Calculated properties

MoGePt (space group I4mm) by PBE → mean Fermi velocity 4.235 10⁵ m/s
Hf4NbN5 (space group I4/mmm), -2.4% biaxial strain in the (100) plane by PBE → volume 11.2 Å³/atom
Pb2OsLiO6 (space group Fm-3m) by PBEsol → formation energy -1.28 eV/atom
ordered Mg0.6Zn0.4O (space group C2/m), uniaxial [001] strain of -1.5% by PBEsol → lattice constant a 9.932 Å, lattice constant b 3.008 Å, lattice constant c 7.219 Å, density 4.998 g/cm³, mean distance to the nearest neighbour 2.101 Å, shortest distance from O to its first shell of neighbours 2.085 Å
Ga2SeTe2, atomically thin sheet by PBEsol (remark: doubtful) → work function 5.04 eV
Pd6PtCo7 (space group P4/mmm), at p = 4 GPa by EAM (force field) → volume 12.9 Å³/atom
TiSrO3 (space group P4mm) by PBEsol → lattice constant a 3.890 Å, lattice constant c 3.905 Å, density 5.157 g/cm³, mean distance to the nearest neighbour 2.074 Å, shortest distance from Ti to another atom 1.883 Å; vs observed: TiSrO3 (Pm-3m): density = 5.13 g/cm³ (synthetic)
PdFe (space group Pm-3m) by revPBE (remark: not the ground state) → net magnetic moment 1.71 μB/atom; vs observed: Fe0.5Pd0.5 (alloy, Fm-3m): saturation moment per atom = 1.586 μB